Simulation summary

formula & space group & case & functional & result & measured \\
\hline
LiNbO3-type zinc metastannate & R3c & +2.25% uniaxial strain along [0001] & PBEsol & theoretical lowest direct band-gap energy E$_{dir}$ 1.148 eV & unstrained ZnSnO3 (R3c): band gap = 3.4 eV \\
Na2Zn2PAs & P-6m2 & - & HSE06 & theoretical lowest direct band-gap energy E$_{dir}$ 1.536 eV & - \\
gold bismuth sulfide (AuBiS$_{2}$) & R$\bar{3}$m & -0.75% biaxial strain in the (0001) plane & HSE06 & theoretical lowest direct band-gap energy E$_{dir}$ 2.358 eV; strain energy E$_{s}$ 0.548 meV atom⁻¹; average in-plane stress (tensile positive) -0.410 GPa & - \\
TiSHI & R3m & - & HSE06+D3 & theoretical lowest direct band-gap energy E$_{dir}$ 2.090 eV & - \\
magnesium gallium selenide (Mg$_{2}$Ga$_{2}$Se$_{5}$) & P$\bar{3}$m1 & - & HSEsol & theoretical lowest direct band-gap energy E$_{dir}$ 1.345 eV & - \\
cesium mercury bismuth fluoride (CsHgBiF$_{6}$) & P312 & - & HISS & theoretical lowest direct band-gap energy E$_{dir}$ 5.761 eV; Hill shear modulus 6.18 GPa; Young's modulus (Voigt–Reuss–Hill average) 16.92 GPa; c$_{11}$ 44.21 GPa; c$_{12}$ 35.22 GPa; c$_{13}$ 13.92 GPa & - \\
tantalum(V) oxide & Cmmm & - & HSE06 & theoretical lowest direct band-gap energy E$_{dir}$ 4.288 eV & Ta2O5 (Amm2): band gap = 4.0 eV (powder, diffuse reflectance) \\
beta-mercury(II) iodide & - & - & DD-PBE0 & theoretical lowest direct band-gap energy E$_{dir}$ 3.922 eV & HgI2 (tetragonal, P42/nmc): band gap = 2.13 eV (300 K, direct) \\
AlB$_{4}$N$_{5}$ & Imm2 & -1% biaxial strain in the (001) plane & r2SCAN & theoretical lowest direct band-gap energy E$_{dir}$ 3.978 eV & - \\
Cs4Au2PBi & Amm2 & - & HISS & theoretical lowest direct band-gap energy E$_{dir}$ 1.764 eV & - \\
scandium sesquisulfide & C2/m & -2.25% uniaxial strain along [010], other dimensions held & r2SCAN & theoretical lowest direct band-gap energy E$_{dir}$ 1.590 eV & unstrained Sc2S3 (Fddd): band gap = 2.8 eV \\
lanthanum diselenide & Immm & +2.25% biaxial strain in the (010) plane, other dimensions held & HSE06 & theoretical lowest direct band-gap energy E$_{dir}$ 2.109 eV; strain energy E$_{s}$ 9.090 meV atom⁻¹; average in-plane stress (tensile positive) 2.078 GPa & - \\
Mg4ZnS3Se2 & R3m & - & HSE06 & theoretical lowest direct band-gap energy E$_{dir}$ 3.268 eV & - \\
intermetallic ReAlSn & I4mm & - & LDA & theoretical lowest direct band-gap energy E$_{dir}$ 0.786 eV & - \\
Cd3SSeTe & Cm & - & HISS+SOC & theoretical lowest direct band-gap energy E$_{dir}$ 1.606 eV; direction-averaged hole mass m$_{h}$ (harmonic mean) 0.286 m_0 & - \\
cubic spinel germanium(IV) nitride & - & +1.5% uniaxial strain along [111] & HSE06 & theoretical lowest direct band-gap energy E$_{dir}$ 3.362 eV & - \\
ZrPdSn & F-43m & +1% biaxial strain in the (111) plane & GW (G0W0 from PBEsol) & theoretical lowest direct band-gap energy E$_{dir}$ 1.480 eV & - \\
Ga6SbAs5 & Cm & - & r2SCAN0 & theoretical lowest direct band-gap energy E$_{dir}$ 1.838 eV & - \\
SrTaNO$_{2}$ & P4mm & - & DD-r2SCANH & theoretical lowest direct band-gap energy E$_{dir}$ 3.193 eV & SrTaNO2 (I4/mcm): optical gap = 2.1 eV (powder, diffuse reflectance onset) \\
aluminum tin selenide (Al$_{2}$SnSe) & I$\bar{4}$2d & +3% biaxial strain in the (110) plane & GW (G0W0 from HSE06) & theoretical lowest direct band-gap energy E$_{dir}$ 1.550 eV & - \\
indium bismuth oxide (InBiO$_{4}$) & P2/c & - & HSE06 & theoretical lowest direct band-gap energy E$_{dir}$ 1.129 eV & - \\
CuHg2GaTe4 & I-42m & - & HSE06 & theoretical lowest direct band-gap energy E$_{dir}$ 0.534 eV; direction-averaged hole mass m$_{h}$ (harmonic mean) 0.106 m_0 & - \\
Ga$_{3}$GeCN$_{3}$ & Pm & at 4.5 GPa & HSE12 & theoretical lowest direct band-gap energy E$_{dir}$ 3.816 eV & - \\
anti-Ruddlesden-Popper Na$_{4}$OI$_{2}$ & - & - & r2SCAN0 & theoretical lowest direct band-gap energy E$_{dir}$ 4.787 eV & - \\
yttrium indium gallium nitride (YInGa$_{2}$N$_{4}$) & I$\bar{4}$ & -3.6% biaxial strain in the (001) plane, other dimensions held & DD-RSH-CAM & theoretical lowest direct band-gap energy E$_{dir}$ 3.459 eV & - \\
stannic oxide & Cc & - & DD-RSH-CAM & theoretical lowest direct band-gap energy E$_{dir}$ 6.384 eV & SnO2 (P42/mnm): band gap = 3.5 eV (n-type electrode) \\
NbOClBr$_{2}$ & C2 & -2.4% uniaxial strain along [100] & HSE06+D3(BJ) & theoretical lowest direct band-gap energy E$_{dir}$ 3.197 eV; strain energy E$_{s}$ 1.209 meV atom⁻¹; σ (uniaxial, tension positive) -0.702 GPa & - \\
titanium tin oxide (Ti$_{2}$Sn$_{2}$O$_{7}$) & C2/m & - & HSE06 & theoretical lowest direct band-gap energy E$_{dir}$ 1.556 eV & - \\
AlBr$_{2}$I & Cmcm & - & r2SCAN & theoretical lowest direct band-gap energy E$_{dir}$ 2.219 eV & - \\
thortveitite-type Sc2Ge2O7 & C2/m & -1.5% biaxial strain in the (100) plane & DD-RSH-CAM & theoretical lowest direct band-gap energy E$_{dir}$ 8.118 eV & - \\
indium gallium aluminum antimonide (InGa$_{2}$AlSb$_{4}$) & I$\bar{4}$ & - & SOGGA & theoretical lowest direct band-gap energy E$_{dir}$ 0.378 eV & - \\
germanium(IV) sulfide & P4$_{2}$/nmc & - & LDA & theoretical lowest direct band-gap energy E$_{dir}$ 1.089 eV & - \\